{"formula": "hexagonal YPd₂Al₃", "sg": "P6/mmm, hexagonal", "case": "substitutional cadmium on the aluminum site, 1 in every 18 substituted", "xc": "GGA-PBEsol", "DOS within ~0.4 eV of E_F [states/eV per atom]": 0.434}
{"formula": "Zn₂SiO₄-II", "case": "substitutional molybdenum on the silicon site, 1 in every 6 substituted", "xc": "HSE06 hybrid DFT", "theoretical maximum gap around the Fermi energy [eV]": 2.955, "theoretical energy separation between the highest filled and lowest empty states [eV]": 1.404, "net spin magnetisation per cell [μ_B]": 2, "expt.": "undoped Zn2SiO4 (willemite, R-3): band gap 5.4 eV"}
{"formula": "Zr2Ti3Al3", "sg": "F222", "xc": "MACE-MPA-0 (machine-learned potential)", "ΔH_f [eV/atom]": -0.30}
{"formula": "(11-20)-oriented trigonal PdAuNiSn₂ surface", "sg": "P3m1, trigonal", "case": "film 4.4 angstroms in thickness", "xc": "r2SCAN meta-GGA", "E_surf [J m⁻²]": 0.86}
{"formula": "tetragonal HfPt₅Al", "sg": "P4/mmm, tetragonal", "case": "substitutional nickel on the platinum site (11-fold site), 1 in every 20 substituted", "xc": "TASK", "DOS within ~0.4 eV of E_F [states/eV per atom]": 0.326}
{"formula": "monoclinic SrPt₃P", "sg": "C2/m, monoclinic", "xc": "GGA-PBEsol", "DOS within ~0.4 eV of E_F [states/eV per atom]": 0.407}
{"formula": "(100)-oriented monoclinic Co₃Ni₈ surface", "sg": "C2/m, monoclinic", "case": "film 11.3 angstroms in thickness", "xc": "DFT-LDA", "DOS within ~0.2 eV of E_F [states/eV per atom]": 1.373, "spin polarization ratio near the Fermi energy [%]": -70.70, "maximum local spin moment [μ_B]": 1.774}
{"formula": "NbSiC2", "sg": "Pmn21", "case": "(100) surface, 9.5 Å film", "xc": "PET-OMat-S (machine-learned potential)", "E_surf [J m⁻²]": 1.88}
{"formula": "rhombohedral BaPd₂Al", "sg": "R-3m, rhombohedral", "case": "substitutional zinc on the aluminum site, 1 in every 8 substituted", "xc": "vdW-DF3-opt2", "remark": "doubtful: it includes the strain energy of another functional's geometry", "substitution energy E_sub [eV]": 0.59}
{"formula": "tetragonal CaSc₂In₃", "sg": "P4/mmm, tetragonal", "xc": "r2SCAN+D3(BJ)-ATM", "remark": "doubtful: it includes the strain energy of another functional's geometry", "ΔH_f [eV/atom]": -0.55}
{"formula": "tetragonal Pt₅PdZn₄", "sg": "P4/mmm, tetragonal", "xc": "PET-OMat-S (machine-learned potential)", "VRH shear modulus G [GPa]": 60.61, "VRH Young's modulus [GPa]": 163.2, "elastic tensor component C11 [GPa]": 278.8, "elastic tensor component C12 [GPa]": 106.1, "elastic tensor component C13 [GPa]": 151.6, "elastic tensor component C33 [GPa]": 214.1}
{"formula": "Fe4Co3", "sg": "I4/mmm", "case": "(101) surface, 8.3 Å film", "xc": "r2SCAN meta-GGA", "work function φ [eV]": 3.94}
{"formula": "(001)-oriented orthorhombic ZnTe surface", "sg": "Pmmn, orthorhombic", "case": "film 8.6 angstroms in thickness", "xc": "GGA-PBEsol", "E_surf [J m⁻²]": 0.82, "expt.": "ZnTe (F-43m): surface energy 0.56 J/m² ((110) face, fracture energy, fracture experiments)"}
{"formula": "NbTa7Mo", "sg": "Imm2", "xc": "GGA-PBEsol", "mean atomic volume [Å^3/atom]": 17.4}
{"formula": "rhombohedral NaCeSe₂", "sg": "R-3m, rhombohedral", "xc": "MS0", "maximum local spin moment [μ_B]": 0.935}
{"formula": "KZn2BO3Br2", "sg": "R32", "xc": "DD-RSH-CAM", "theoretical maximum gap around the Fermi energy [eV]": 7.624, "theoretical energy separation between the highest filled and lowest empty states [eV]": 7.624, "expt.": "optical gap 5.93 eV (UV absorption)"}
{"formula": "Ag3VF8", "sg": "C222", "case": "neutral Ag vacancy (2-fold site), 36-atom cell", "xc": "GGA-PBEsol", "DOS within ~0.4 eV of E_F [states/eV per atom]": 0.394, "spin polarization ratio near the Fermi energy [%]": -4.62, "maximum local spin moment [μ_B]": 0.105}
{"formula": "Nb2Co", "case": "(101) film, about 10 Å thick, with Ni for the outermost Co", "xc": "BLYP", "DOS within ~0.2 eV of E_F [states/eV per atom]": 1.203}
{"formula": "(010)-oriented orthorhombic TiCo₆Al₅ surface", "sg": "Cmmm, orthorhombic", "case": "film 12.0 angstroms in thickness", "xc": "DFT-LDA", "remark": "doubtful: it includes the strain energy of another functional's geometry", "E_surf [J m⁻²]": 2.34}
{"formula": "(110)-oriented tetragonal Ni₂AgAl₃ surface", "sg": "P4/mmm, tetragonal", "case": "film 4.1 angstroms in thickness", "xc": "GGA-PBEsol", "work function φ [eV]": 4.61}
{"formula": "triclinic Ca₃Cu₈Ga₃", "sg": "P-1, triclinic", "case": "substitutional hafnium on the calcium site (15-fold site), 1 in every 6 substituted", "xc": "r2SCAN+SOC", "remark": "doubtful: it includes the strain energy of another functional's geometry", "substitution energy E_sub [eV]": -0.17}
{"formula": "(11-20)-oriented trigonal Ga₂Al₂NP₃ surface", "sg": "P3m1, trigonal", "case": "film 9.2 angstroms in thickness", "xc": "GGA-PBEsol", "ionization potential [eV]": 5.39}
{"formula": "AgCu8", "sg": "R-3", "case": "(0001) surface, 12.5 Å film", "xc": "GGA-PBEsol", "work function φ [eV]": 4.86}
{"formula": "Hg3ZnS2Se2", "sg": "Pmm2", "case": "neutral Se vacancy, 32-atom cell", "xc": "r2SCANh+SOC", "theoretical maximum gap around the Fermi energy [eV]": 1.350, "theoretical energy separation between the highest filled and lowest empty states [eV]": 1.350}
{"formula": "(100)-oriented orthorhombic NbRhNi surface", "sg": "Amm2, orthorhombic", "case": "film 13.5 angstroms in thickness", "xc": "DFT-LDA", "work function φ [eV]": 4.79}
{"formula": "ScPdIn2", "sg": "Cmcm", "case": "(001) surface, 3.6 Å film", "xc": "HSE12s", "work function φ [eV]": 3.81}
{"formula": "ZrWCoSi2", "sg": "I-4m2", "case": "Mn substituting for W, 1 in 5", "xc": "PBEsol+DMFT", "long-time d-shell moment in the paramagnet (maximum over sites) [μ_B]": 2.044, "instantaneous d-shell moment (maximum over sites) [μ_B]": 2.564}
{"formula": "tetragonal TiWN", "sg": "I4₁md, tetragonal", "xc": "optB88-vdW", "DOS within ~0.4 eV of E_F [states/eV per atom]": 0.563}
{"formula": "YCuP", "sg": "I41md", "xc": "DFT-LDA", "remark": "doubtful: it includes the strain energy of another functional's geometry", "ΔH_f [eV/atom]": -1.11}
{"formula": "trigonal GaAl₂N₂As", "sg": "P3m1, trigonal", "xc": "HISS", "DOS within ~0.4 eV of E_F [states/eV per atom]": 0.061}
{"formula": "tetragonal MgY₅Sc₄", "sg": "P4/mmm, tetragonal", "xc": "MACE-MPA-0 (machine-learned potential)", "VRH shear modulus G [GPa]": 21.88, "VRH Young's modulus [GPa]": 55.98, "elastic tensor component C11 [GPa]": 72.32, "elastic tensor component C12 [GPa]": 13.31, "elastic tensor component C13 [GPa]": 38.37, "elastic tensor component C33 [GPa]": 57.79}
{"formula": "HfAg", "case": "thin (001)-oriented layer, approx. thickness 13 Å, Ta instead of the outermost Hf", "xc": "PBEsol+SOC", "DOS within ~0.2 eV of E_F [states/eV per atom]": 0.942}